Computed values

GaP (#160), Cd incorporated on the Ga sublattice (Cd_Ga), +1.6% (111) epitaxial strain, dopant fraction 1/16 by DFT-LDA -> substitutional energy 1.20 eV
SrCu2Sb2 (P4/nmm), neutral Sr vacancy, 30-atom cell by DFT (r2SCAN) -> average outward breathing displacement of the defect's nearest neighbours -0.021 Å, maximum change in position of a host atom 0.051 Å
AlB5N6 (#8), neutral B vacancy (V_B) (site 5 of 5), 36-atom supercell, referenced to the pure elements by SevenNet-0 (machine-learned potential) (remark: doubtful: it includes the strain energy of another functional's geometry) -> energy of formation 8.86 eV
ordered Zr0.5Ti0.5Se0.5S2.5 (#6) by PET-OMAD-S+D3(BJ) (machine-learned potential) -> polycrystalline shear modulus in the Voigt-Reuss-Hill approximation 25.30 GPa, Young's modulus (Voigt–Reuss–Hill average) 65.01 GPa, νH 0.285
NiZrSi2 (#31), (100) surface plane, 9.7 Å thin film by DFT (PBE) -> workfunction 4.06 eV
In5N2P3 (#44) by PET-OMAD-S (machine-learned potential) -> E_form -0.03 eV atom⁻¹
BaSrTa2N2O4 (I-42m) by HSE06@PBE -> calculated energy gap 1.95 eV [measured: BaSrTa2N2O4 (alloy, Pm-3m): band gap = 1.95 eV (diffuse reflectance)]
NiCoHfY (#26) by DFT (PBE) -> density of states within about 0.2 eV of the Fermi energy 0.784 states/eV per atom
PtGe2 (#58), (010) surface plane, 12.4 Å thin film by DFT (r2SCAN) (remark: doubtful: it includes the strain energy of another functional's geometry) -> γ_surf 1.22 J/m^2
AuAgLi4F10 (#38) by DFT (PBE) -> E_form -1.97 eV atom⁻¹
bronze-phase TiO2, (100) surface plane, 17.3 Å thin film by DFT-LDA -> electron affinity 4.99 eV [measured: TiO2 (phase not stated): electron affinity = 3.9 eV]
BiSbSeTe2 (#12), two-dimensional structure, 1L by PBE+D3(BJ) -> energy of cleavage 0.43 J/m^2
CuLaOSe (#129), (100) surface plane, 6.1 Å thin film by DFT (PBE) -> average nearest-neighbor distance 2.344 Å, film thickness (nucleus to nucleus) 4.471 Å, shortest interatomic distance 2.267 Å
GaNaSi2O6 clinopyroxene, Sb incorporated on the Si sublattice (Sb_Si), 25% Sb-doped by PBEsol+D3(BJ) -> total magnetic moment per cell 0.944 μB, max. atomic spin moment ms 0.188 μB
ferroelectric NbLiO3 (#161), W incorporated on the Nb sublattice (W_Nb), 1 out of 8 by DFT-LDA (remark: doubtful) -> total magnetic moment per cell 0.332 μB, max. atomic spin moment ms 0.123 μB
alpha-Bi2O3, (010) surface plane, 8.1 Å thin film by SevenNet-l3i5 (machine-learned potential) -> γ_surf 0.25 J/m^2
Cd4Se3S (P-43m) by PBE+D4 -> mean atomic volume 28.1 A^3/atom
CuInSe2 (P-4m2), neutral He interstitial, 32-atom cell by DFT (PBEsol) -> calculated energy gap between occupied and unoccupied states 0.000 eV
BiPb4Hf4Sr4As (#1) by DFT (PBE) -> mass per unit volume 8.713 g/cm³, average nearest-neighbor distance 2.938 Å, lattice parameter a 6.522 Å, cell length b 8.590 Å, c 8.770 Å, average distance from Bi to its 6 nearest neighbors 3.217 Å
PdCo, (11-20) slab, t ≈ 8 Å, outermost Pd atoms replaced with Pt by DFT (PBEsol) -> workfunction 5.09 eV
ordered Ge0.25Si0.75 (#160) by SevenNet-l3i5 (machine-learned potential) -> E_form 0.01 eV atom⁻¹
Pd3B (#62), (001) surface plane, 9.7 Å thin film by DFT (PBE) -> workfunction 4.84 eV
W3MoSe7Te (P3m1), neutral Te interstitial, 36-atom cell, from the pure elements by rev-vdW-DF2 (remark: doubtful: the cells may differ in a second way, such as a distortion that only some of them made, so their differences needn't come from the stated change) -> energy of formation 2.46 eV
BiSc2N3 (Immm), (010) surface, 4.8 Å film by SevenNet-l3i5 (machine-learned potential) -> γ_surf 0.30 J/m^2